formula, space group, case, functional, remark, result, lab value
anatase (titanium dioxide), -, at 6 GPa, DFT (PBEsol), doubtful: it includes the strain energy of another functional's geometry, relative enthalpy ΔH (vs. fluorite phase) -169.9 meV per atom, -
TiVMnCo, P4mm, -, PET-OMat-S (machine-learned potential), -, ΔH_f -0.30 eV atom⁻¹, -
copper monotelluride, "P63/mmc, hexagonal", -, DFT-LDA, -, volume 19.7 A^3/atom, CuTe (Pmmn): volume 22.45 Å³/atom (diffraction)
zirconium aluminum carbide (Zr5Al2C3), "R-3m, rhombohedral", -, PET-OMat-S (machine-learned potential), without LO-TO splitting, highest-frequency Γ mode without LO–TO splitting 590 cm^-1, -
SrMg2 intermetallic, "Fd-3m, cubic", -, DFT (PBE), -, ΔH_f -0.10 eV atom⁻¹, "SrMg2 (Laves phase, P63/mmc): formation enthalpy -21.3 kJ/mol"
RuPt3GeSi3, "Pm, monoclinic", -, revPBE, doubtful: it includes the strain energy of another functional's geometry, ΔH_f -0.56 eV atom⁻¹, -
indium aluminum oxide (InAlO3), "R-3c, rhombohedral", -, DFT-LDA, -, ΔH_f -2.68 eV atom⁻¹, -
BaLi2, P6/mmm, -, PBE+D3(BJ), -, D(E) averaged from about 0.2 eV below to about 0.2 eV above E_F 0.781 states/eV per atom; mean carrier speed at the Fermi energy 4.099 10⁵ m/s, -
Si3GeSn2, "Imm2, orthorhombic", -, DFT-LDA, -, volume 23.9 A^3/atom, -
silicon, "C2/m, monoclinic", -0.8% biaxial strain in the (001) plane, DFT (PBE), -, energy difference ΔE with respect to the unstrained lattice 1.335 meV per atom; mean in-plane stress σ_∥ (positive = tensile) -1.268 GPa, -
Hf2Zr2Se4Te3S, -, "2D form, +2% uniaxial strain along a shortest lattice vector, other dimensions held", HSE06 hybrid DFT, "doubtful: the step to a band edge, which was taken from another method's bands, may not hold here", electron affinity (EA) 4.96 eV, -
Pt3S3Te2Se, -, 2D form, DFT-LDA, doubtful, electron affinity (EA) 4.15 eV, -
Cu3Al, Pmmn, "-3% biaxial strain in the (001) plane, other dimensions held", r2SCAN meta-GGA, -, nearest-neighbor distance averaged over all atoms 2.486 Å; shortest bond length from Al to its first coordination sphere 2.490 Å; maximum first-shell bond length around aluminum 2.567 Å, -
antiperovskite Sc3BIn, "Pm-3m, cubic", -, PET-OMat-S (machine-learned potential), -, volume 20.6 A^3/atom, volume 18.96 Å³/atom (diffraction)
LiBSiS4, "I-4, tetragonal", -, r2SCAN meta-GGA, -, volume 18.3 A^3/atom, -
BaPbSn2O6, I-42m, -, PBE+D3, -, directional harmonic mean hole mass ⟨1/m_h*⟩⁻¹ 1.560 m₀, -
lithium niobium selenide (LiNbSe3), "C2/c, monoclinic", -, r2SCAN meta-GGA, -, D(E) averaged from about 0.4 eV below to about 0.4 eV above E_F 0.201 states/eV per atom; ΔE vs. C2/m order 44.50 meV per atom, -
strontium titanium lead oxide (Sr2TiPbO6), "I4/m, tetragonal", -, LAK, -, average electron effective mass 0.39 m₀, -
aluminum tantalum carbide (AlTaC2), "P3m1, trigonal", -, AM05, doubtful: it includes the strain energy of another functional's geometry, ΔH_f 0.12 eV atom⁻¹, -
rock-salt hafnium nitride, "Fm-3m, cubic", +1.5% biaxial strain in the (001) plane, DFT (PBE), -, ρ_calc 13.27 g cm⁻³; nearest-neighbor distance averaged over all atoms 2.261 Å; shortest bond length from N to its first coordination sphere 2.261 Å; maximum first-shell bond length around nitrogen 2.308 Å; out-of-plane strain normal to (001) -0.546 %, "unstrained HfN (Fm-3m): density 13840 kg/m³, or 13.84 g/cm³"
cubic perovskite rubidium calcium bromide, -, -, r2SCAN meta-GGA, -, lowest q = 0 optical phonon frequency ν_opt (minus sign if imaginary) 11.44 cm^-1, -
double perovskite cesium sodium yttrium chloride, -, -, DFT (PBE), -, average electron effective mass 1.70 m₀, -
cubic aluminum nitride, "F-43m, cubic", "+1.6% biaxial strain in the (001) plane, other dimensions held", DFT (PBEsol), without LO-TO splitting, highest-frequency Γ mode without LO–TO splitting 624 cm^-1, "AlN (F-43m): highest zone-centre phonon 646 cm⁻¹ (film, infrared spectroscopic ellipsometry)"
α-Al2O3, R-3c, -2.4% biaxial strain in the (0001) plane, DFT (PBE), -, static dielectric constant ε_0 9.9, "unstrained Al2O3 (R-3c): static permittivity 9.7 (at 10 GHz, substrate)"